Calculated properties

At the PET-OMat-S (machine-learned potential) level, alpha-quartz SiO2 (space group P3221) (P = 12 GPa) shows a κl,avg (300 K) of 14.91 W/(m K), a phonon thermal conductivity κph in the plane normal to c at 300 K of 10.52 W/(m K), a lattice thermal conductivity in the c direction at 300 K of 23.70 W/(m K) and an average κL at 300 K (isotopically pure) of 14.97 W/(m K). Experiment gives SiO2 (quartz, P3121) at ambient pressure a thermal conductivity of 7.8 W/(m K), a thermal conductivity of 7.24 W/(m K) (single crystal, in the basal plane, 273 K) and a thermal conductivity of 13 W/(m K) (single crystal, along c, approximate value).

According to DFT (PBEsol), InSe (space group Pnnm) (remark: doubtful: it relaxed to a cell whose proportions differ from the given one's by over 8%) has a κl,avg (300 K) of 2.494 W/(m K) and an average κL at 300 K (isotopically pure) of 2.515 W/(m K). Experiment gives InSe (γ, R3m) a thermal conductivity of 10.42 W/(m K) (in the basal plane).

At the PET-OMat-S (machine-learned potential) level, SrTa2O6 (space group C2/m) shows a κl,avg (300 K) of 6.001 W/(m K) and an average κL at 300 K (isotopically pure) of 6.010 W/(m K).

According to PET-OMAD-S (machine-learned potential), B2PSb (space group R3m) (P = 4 GPa) has a κl,avg (300 K) of 140.4 W/(m K), a phonon thermal conductivity κph in the plane normal to c at 300 K of 154.9 W/(m K), a lattice thermal conductivity in the c direction at 300 K of 111.6 W/(m K) and an average κL at 300 K (isotopically pure) of 163.9 W/(m K).

According to PET-OMAD-S (machine-learned potential), tetragonal AgO has a κl,avg (300 K) of 2.664 W/(m K), a phonon thermal conductivity κph in the plane normal to c at 300 K of 2.498 W/(m K), a lattice thermal conductivity in the c direction at 300 K of 2.997 W/(m K) and an average κL at 300 K (isotopically pure) of 2.678 W/(m K).

At the PET-MAD-S 1.6 (machine-learned potential) level, SnSi7 (space group P-4m2) (+1.2% isotropic strain within the (001) plane) shows a κl,avg (300 K) of 44.35 W/(m K), a phonon thermal conductivity κph in the plane normal to c at 300 K of 54.25 W/(m K), a lattice thermal conductivity in the c direction at 300 K of 24.54 W/(m K) and an average κL at 300 K (isotopically pure) of 48.66 W/(m K).

According to PET-MAD-S 1.6 (machine-learned potential), RhNbO4 (space group I41md) has a κl,avg (300 K) of 8.586 W/(m K), a phonon thermal conductivity κph in the plane normal to c at 300 K of 8.228 W/(m K), a lattice thermal conductivity in the c direction at 300 K of 9.301 W/(m K) and an average κL at 300 K (isotopically pure) of 8.590 W/(m K).

At the PET-OMAD-S (machine-learned potential) level, RbYS2 (space group P-3m1) shows a κl,avg (300 K) of 3.786 W/(m K), a phonon thermal conductivity κph in the plane normal to c at 300 K of 4.545 W/(m K), a lattice thermal conductivity in the c direction at 300 K of 2.269 W/(m K) and an average κL at 300 K (isotopically pure) of 3.817 W/(m K).

According to PET-MAD-S 1.6 (machine-learned potential), MgTe (space group F-43m) has a κl,avg (300 K) of 17.10 W/(m K) and an average κL at 300 K (isotopically pure) of 17.97 W/(m K).

According to PET-OMAD-S+D3(BJ) (machine-learned potential), 2H-SnS2 (-3% [1-100] uniaxial strain) has a κl,avg (300 K) of 10.89 W/(m K), a phonon thermal conductivity κph in the plane normal to c at 300 K of 14.90 W/(m K), a lattice thermal conductivity in the c direction at 300 K of 2.860 W/(m K) and an average κL at 300 K (isotopically pure) of 11.20 W/(m K). Experimentally, SnS2 (P-3m1) has a thermal conductivity of 3.45 W/(m K) (nanostructure, 16 nm, in the basal plane, 295 K, microfabricated thermoelectric measurement platform).

According to PET-OMAD-S (machine-learned potential), SrCaF4 (space group P4/mmm) (1:1 superlattice) has a κl,avg (300 K) of 4.657 W/(m K), a phonon thermal conductivity κph in the plane normal to c at 300 K of 5.066 W/(m K), a lattice thermal conductivity in the c direction at 300 K of 3.839 W/(m K) and an average κL at 300 K (isotopically pure) of 4.664 W/(m K). When SrCaF4 (alloy, Fm-3m) is measured, the thermal conductivity is 3.38 W/(m K) (295 K).

According to PET-OMAD-S (machine-learned potential), ScAlN2 (space group R-3m) (-2.4% [11-20] uniaxial strain) has a κl,avg (300 K) of 26.28 W/(m K), a phonon thermal conductivity κph in the plane normal to c at 300 K of 27.13 W/(m K), a lattice thermal conductivity in the c direction at 300 K of 24.58 W/(m K) and an average κL at 300 K (isotopically pure) of 26.29 W/(m K).